{"formula": "UV₂", "sg": "#227", "case": "Lu atom occupying a U lattice site, substituted fraction x = 1/8", "xc": "DFT-r2SCAN", "ΔE_sub [eV]": 0.61}
{"formula": "RhNi4", "sg": "I4/m", "case": "(110) surface, 11.9 Å film", "xc": "r²SCAN+rVV10", "electron work function [eV]": 4.49}
{"formula": "Cu₂FeAlO₄", "sg": "#164", "case": "(101̄0) facet, thickness t = 9.8 Å", "xc": "DFT-PBEsol", "remark": "doubtful: the run may have ended in a false, metastable or unconverged electronic or spin state", "density of states N(E) averaged over approximately E_F ± 0.2 eV [states/eV per atom]": 0.228, "spin polarization near the Fermi level [%]": -87.58, "largest local spin magnetic moment μ_spin [Bohr magnetons]": 2.460}
{"formula": "IrAl3", "sg": "Cmcm", "case": "(001) surface, 12.7 Å film", "xc": "v2-sregTM", "electron work function [eV]": 4.36}
{"formula": "BaAg₂In₂", "sg": "#129", "case": "(100) facet, thickness t = 4.8 Å", "xc": "r²SCAN+SOC", "calculated E_g [eV]": 0.00}
{"formula": "TiAgAl₂", "sg": "#119", "case": "neutral Al monovacancy (site 2 of 2), relative to the pure elements, supercell of 36 atoms", "xc": "DFT-r2SCAN", "E_form [eV]": 1.79}
{"formula": "cotunnite HfO₂", "experiment": "HfO2 (P21/c): volume = 11.53 Å³/atom (diffraction)", "xc": "DFT-PBEsol", "V/N [Å³ per atom]": 9.8}
{"formula": "TiVO₄", "sg": "#109", "case": "As atom occupying an O lattice site (next to 1 Ti and 2 V), substituted fraction x = 1/24", "xc": "DFT (LDA)", "remark": "doubtful: it includes the strain energy of another functional's geometry", "ΔE_sub [eV]": 7.81}
{"formula": "Y2MnZrS6", "sg": "R3", "xc": "DFT-PBEsol", "calculated maximum bandgap in the neighbourhood of the Fermi energy [eV]": 0.761, "calculated gap between the highest occupied and lowest unoccupied levels [eV]": 0.761}
{"formula": "Sc₅NO₅", "sg": "#12", "case": "neutral Sc monovacancy (site 1 of 3), supercell of 33 atoms", "xc": "DFT-HSE06", "density of states N(E) averaged over approximately E_F ± 0.4 eV [states/eV per atom]": 0.159}
{"formula": "Mg₅LaY₂", "sg": "#139", "case": "(100) facet, thickness t = 10.6 Å", "xc": "DFT-HSE06", "calculated E_g [eV]": 0.00}
{"formula": "ZrS₃", "sg": "#11", "case": "Sn atom occupying a Zr lattice site, substituted fraction x = 1/8", "xc": "rVV10", "ΔE_sub [eV]": 4.65}
{"formula": "CuGaGe", "sg": "#216", "case": "(110) facet, thickness t = 10.2 Å", "xc": "PBEsol+D3", "calculated E_g [eV]": 0.00}
{"formula": "HgGeSb₂", "sg": "#122", "case": "(110) facet, thickness t = 11.2 Å", "xc": "MACE-MPA-0 (machine-learned potential)", "surface energy γ [J m⁻²]": 0.27}
{"formula": "InAl₂As₃", "sg": "#156", "case": "neutral As monovacancy (site 3 of 6), relative to the pure elements, supercell of 36 atoms", "xc": "DFT-PBEsol", "remark": "doubtful", "E_form [eV]": 3.84}
{"formula": "Ni₂Si", "sg": "#59", "case": "(010) facet, thickness t = 7.5 Å", "xc": "r²SCAN+rVV10", "surface energy γ [J m⁻²]": 2.38}